DFT results

| formula | symmetry | system | measured | theory | remark | result |
|---|---|---|---|---|---|---|
| monoclinic HfNbN<sub>2</sub> | C2/m, No. 12 | +2.4% strain along [100], no Poisson relaxation | - | PET-OMat-S (machine-learned potential) | - | strain energy per atom 9.367 meV atom⁻¹; uniaxial normal stress (compression negative) 10.61 GPa |
| trigonal WSiC<sub>2</sub> | P3m1, No. 156 | - | - | PBEsol | - | V/N 11.5 Å^3/atom |
| MgCu2-type ZrV<sub>2</sub> | - | - | - | r2SCAN | - | frequency of the lowest Γ-point optical mode (negative values denote imaginary frequencies) 42.60 cm⁻¹ |
| trigonal Pt<sub>3</sub>TeSe<sub>5</sub> | P31m, No. 157 | uniaxially strained by +3% along [11-20] | - | r2SCAN+rVV10 | - | computed energy band gap 0.00 eV |
| VMnFe4 | P-6m2 | - | - | PBEsol | doubtful | net magnetization 1.07 μ_B/atom |
| BiFeO3 | R3c | spins ferromagnetic | BiFeO3 (rhombohedrally distorted perovskite, R3c): ordered moment 4.11 μB (single crystal, for Fe) | PBE | - | density of states within about 0.2 eV of the Fermi energy 0.609 states/eV per atom; degree of spin polarisation around E<sub>F</sub> -58.92 %; maximum spin magnetic moment on a single atom 2.851 μ_B |
| monoclinic Ga<sub>2</sub>Al<sub>2</sub>PSb<sub>3</sub> | Pm, No. 6 | - | - | PBE+D3 | doubtful: it includes the strain energy of another functional's geometry | E<sub>f</sub> -0.19 eV atom⁻¹ |
| monoclinic MgCdZn<sub>2</sub>Se<sub>4</sub> | Cm, No. 8 | - | - | PBEsol | - | harmonic mean of the directional hole effective masses 0.326 mₑ |
| tetragonal Fe<sub>2</sub>Co<sub>3</sub>Ni<sub>3</sub> | P-4m2, No. 115 | - | - | PET-OMat-S (machine-learned potential) | - | G<sub>VRH</sub> 87.11 GPa; Young's modulus E in the Hill approximation 224.2 GPa; C<sub>11</sub> 235.8 GPa; C<sub>12</sub> 135.6 GPa; C<sub>13</sub> 149.4 GPa; C<sub>33</sub> 237.7 GPa |
| orthorhombic HfZrSi<sub>2</sub>O<sub>8</sub> | Pmmm, No. 47 | fixed HfZrGe<sub>2</sub>O<sub>8</sub> cell | - | HSEsol | - | computed E<sub>g</sub>^dir 3.014 eV |
| monoclinic CaCdBr<sub>4</sub> | P2/m, No. 10 | - | - | PBE+D4 | - | E<sub>f</sub> -1.70 eV atom⁻¹ |
| orthorhombic NbWGeSi<sub>3</sub> | Amm2, No. 38 | (100)-plane biaxial strain: +1.2% | - | PBEsol | - | computed energy band gap 0.00 eV |